Cd3HgSTe3 (Pm), at 3 GPa | r²SCAN (remark: without LO-TO splitting) | ω_max(Γ) 267 cm-1
TiWSi2 (Pmn21) | r²SCAN | electron-phonon coupling constant λ 0.316 | mean free path le of conduction electrons at 300 K 5.157 nm
Hf2GaC (R3m) | HSE (remark: doubtful: it includes the strain energy of another functional's geometry) | E − E(P63/mmc) 37.74 meV atom⁻¹
HfZrCSe (P-6m2), on the lattice of HfZrCS | WC | D(E) averaged from about 0.2 eV below to about 0.2 eV above EF 0.171 states/eV per atom
TiTaCo2Si2 (Amm2) | GGA-PBEsol | formation enthalpy -0.42 eV/atom
Mg4PtCuGe2 (P-6m2) | r²SCAN | formation enthalpy -0.31 eV/atom
Zr3RhSi3Ge2 (P-62m) | HSEsol+SOC | calculated energy gap 0.00 eV
ordered Ba0.5Sr0.5F (R-3m) | DFT-LDA (remark: without LO-TO splitting) | ω_max(Γ) 306 cm-1
Al3Co2 (P-3m1) | PET-OMat-S (machine-learned potential) | C44 72.27 GPa | Hill-averaged Poisson ratio 0.268 | longitudinal wave velocity of the polycrystalline aggregate 6.988 km/s | polycrystalline transverse sound velocity 3.937 km/s | elastic Debye temperature θD 545.4 K
BaMgAg2V2O8 (P-3) | SCAN+rVV10 | volume per atom 13.3 Å^3/atom
NbRu2RhAl2 (P4mm) | HSE | formation enthalpy -0.88 eV/atom
NiP2 (Pnnm) | r²SCAN | volume per atom 13.7 Å^3/atom; vs experiment: NiP2 (C2/c): volume = 14.59 Å³/atom (diffraction)
SrMgAsO4F (C2/c), on the lattice of CaMgAsO4F | HSE | calculated direct band gap 6.582 eV
BeZn4S4Se (Imm2) | optPBE-vdW | formation enthalpy -0.92 eV/atom
BaSr2ZnSi2O8 (P-3m1), -0.75% biaxial strain in the (11-20) plane | HSE | calculated energy gap 6.38 eV
MgTiRuIr (F-43m), +2% biaxial strain in the (111) plane, other dimensions held | OFR2 | calculated energy gap 0.00 eV